Calculated properties

With PBEsol, we obtain for VSeTe (space group C2/m, monoclinic) a lowest zone-center optical phonon frequency (negative if imaginary) of 81.03 cm⁻¹. With r2SCAN, we obtain for bismuth oxyselenide (Bi<sub>2</sub>O<sub>2</sub>Se) (space group I4/mmm, tetragonal) (under 2.5 GPa) a lowest zone-center optical phonon frequency (negative if imaginary) of 48.40 cm⁻¹, a directionally averaged lattice thermal conductivity κ<sub>L</sub> at room temperature of 2.935 W/(m K), a κ<sub>ph</sub>(300 K) perpendicular to the c axis of 3.513 W/(m K), a phonon thermal conductivity along the c-axis at room temperature of 1.780 W/(m K) and an average κ<sub>L</sub> at room temperature (isotopically pure) of 2.955 W/(m K). In experiments on Bi2O2Se (I4/mmm) at ambient pressure, the thermal conductivity is 1 W/(m K) (polycrystal, 295 K, measured total). In experiments on Bi2O2Se (I4/mmm) at ambient pressure, the thermal conductivity is 1.74 W/(m K) (single crystal, in the basal plane, 300 K, frequency-domain thermoreflectance) and the thermal conductivity is 0.92 W/(m K) (single crystal, along c, 300 K, frequency-domain thermoreflectance). With HISS, we obtain for Mo<sub>2</sub>WZrSi<sub>8</sub> (space group P4/mmm, tetragonal) a lowest zone-center optical phonon frequency (negative if imaginary) of 107.9 cm⁻¹. Calculations on KNa2CaH5 (space group Immm) with PET-OMat-S (machine-learned potential) yield a lowest zone-center optical phonon frequency (negative if imaginary) of -168.0 cm⁻¹. Calculations on Ge<sub>5</sub>SSe<sub>2</sub>Te<sub>2</sub> (space group R3m, rhombohedral) (biaxial ε<sub>∥</sub> = -1%, (0001) plane) with PBEsol yield a lowest zone-center optical phonon frequency (negative if imaginary) of 44.63 cm⁻¹. With HSE06, we obtain for Ga<sub>6</sub>PdCa (space group P4/mmm, tetragonal) (cell parameters taken from CaPdAl<sub>6</sub>) a lowest zone-center optical phonon frequency (negative if imaginary) of 61.77 cm⁻¹. With PET-OMAD-S (machine-learned potential), we obtain for Pd2Cu2InSn (space group I4mm) (+1.6% biaxial strain in the (110) plane) a lowest zone-center optical phonon frequency (negative if imaginary) of 71.02 cm⁻¹. With PET-OMAD-S (machine-learned potential), we obtain for Y2NBi (space group P4/nmm) a lowest zone-center optical phonon frequency (negative if imaginary) of 50.42 cm⁻¹. Calculations on half-Heusler MgPtSb (space group F-43m) with PBEsol yield a lowest zone-center optical phonon frequency (negative if imaginary) of 137.3 cm⁻¹. Calculations on ZnNiRuTa (space group F-43m, cubic) with LDA yield a lowest zone-center optical phonon frequency (negative if imaginary) of 173.2 cm⁻¹. With HSE06, we obtain for TiAs (space group P-6m2) a lowest zone-center optical phonon frequency (negative if imaginary) of 254.2 cm⁻¹. Calculations on AlAuTe<sub>2</sub> (space group I-42d, tetragonal) with r2SCAN yield a lowest zone-center optical phonon frequency (negative if imaginary) of 19.21 cm⁻¹. Calculations on RhV<sub>4</sub> (space group C2/m, monoclinic) with BEEF-vdW yield a lowest zone-center optical phonon frequency (negative if imaginary) of 138.6 cm⁻¹. With SevenNet-l3i5 (machine-learned potential), we obtain for AlZnTa<sub>2</sub> (space group I4/mmm, tetragonal) a lowest zone-center optical phonon frequency (negative if imaginary) of 96.33 cm⁻¹. Calculations on HgZnSTe (space group Pmm2, orthorhombic) with PET-OMAD-S (machine-learned potential) yield a lowest zone-center optical phonon frequency (negative if imaginary) of 16.64 cm⁻¹. With r2SCAN, we obtain for VTa<sub>2</sub>SiC<sub>4</sub> (space group P3m1, trigonal) (cell parameters taken from Ta<sub>2</sub>NbSiC<sub>4</sub>) a lowest zone-center optical phonon frequency (negative if imaginary) of 75.24 cm⁻¹. Calculations on CaNaCO<sub>3</sub>F (space group P-6m2, hexagonal) with PBEsol yield a lowest zone-center optical phonon frequency (negative if imaginary) of -57.39 cm⁻¹, a direction-averaged optical dielectric constant of 2.392, a n<sub>avg</sub> (long-wavelength limit, mean over directions) of 1.547 and a birefringence Δn (n<sub>e</sub> − n<sub>o</sub>) of -0.142. Calculations on SnGaAu (space group F-43m, cubic) with PET-OMAD-S (machine-learned potential) yield a lowest zone-center optical phonon frequency (negative if imaginary) of 113.4 cm⁻¹. Calculations on AlIn<sub>4</sub>PAs<sub>4</sub> (space group R3m, rhombohedral) (-3% axial strain along [11-20] at fixed cross-section) with HSE06 yield a lowest zone-center optical phonon frequency (negative if imaginary) of 35.06 cm⁻¹. With SevenNet-0 (machine-learned potential), we obtain for Sb<sub>2</sub>CrO<sub>2</sub>Se<sub>3</sub> (space group I4/mmm, tetragonal) a lowest zone-center optical phonon frequency (negative if imaginary) of 35.62 cm⁻¹. With r2SCAN, we obtain for BiLiO<sub>2</sub> (space group C2/c, monoclinic) a lowest zone-center optical phonon frequency (negative if imaginary) of 79.38 cm⁻¹, a directionally averaged lattice thermal conductivity κ<sub>L</sub> at room temperature of 3.163 W/(m K) and an average κ<sub>L</sub> at room temperature (isotopically pure) of 3.174 W/(m K). With HSE06, we obtain for HfGe (space group Cmcm, orthorhombic) a lowest zone-center optical phonon frequency (negative if imaginary) of 81.94 cm⁻¹. Calculations on Hg2Mg3S2Te3 (space group R3m) with PET-OMat-S (machine-learned potential) yield a lowest zone-center optical phonon frequency (negative if imaginary) of 14.42 cm⁻¹. With HSE06, we obtain for ZnCd<sub>3</sub>S<sub>2</sub>Te<sub>2</sub> (space group P3m1, trigonal) (under 3 GPa) a lowest zone-center optical phonon frequency (negative if imaginary) of 21.71 cm⁻¹.